First-principles data

compound & space group & case & method & result & experiment \\
\hline
AlCuAg & P2$_1$/m, No. 11 & - & vdW-DF-C09 & average DOS within approximately ±0.2 eV of the Fermi level 0.274 states/eV per atom & - \\
RhCaSiN & P4/nmm, No. 129 & neutral N antisite on the Si site (NSi), 32-atom host supercell & HISS & average DOS within approximately ±0.4 eV of the Fermi level 0.106 states/eV per atom & - \\
4H-SiC & - & - & evGW0@r²SCAN & calculated largest gap near E$_F$ 3.266 eV; calculated energy gap between occupied and unoccupied states 3.266 eV & band gap = 3.2 eV (4H, scanning tunnelling spectroscopy) \\
Ga$_6$PAs$_5$ & C2, No. 5 & neutral As monovacancy (VAs) (site 3 of 3), supercell size: 36 atoms, reference: pure elements & PET-OMAD-S (machine-learned potential) & formation enthalpy 2.92 eV & - \\
SnPbLi$_2$S$_2$Se$_2$ & C2, No. 5 & neutral S monovacancy (VS), supercell size: 32 atoms, reference: pure elements & DFT (PBEsol) & formation enthalpy 1.38 eV & - \\
AgNaF$_2$ & P6$_3$/mmc, No. 194 & - & HSE06 hybrid DFT & calculated largest gap near E$_F$ 3.485 eV; calculated energy gap between occupied and unoccupied states 3.485 eV & - \\
NaTlS2 & C2/m & - & PET-MAD-S 1.6 (machine-learned potential) & bulk modulus K 49 GPa & - \\
TiTaSb & I4/mmm & (001) surface, 7.1 Å film & r²SCAN+SOC & WF 3.49 eV & - \\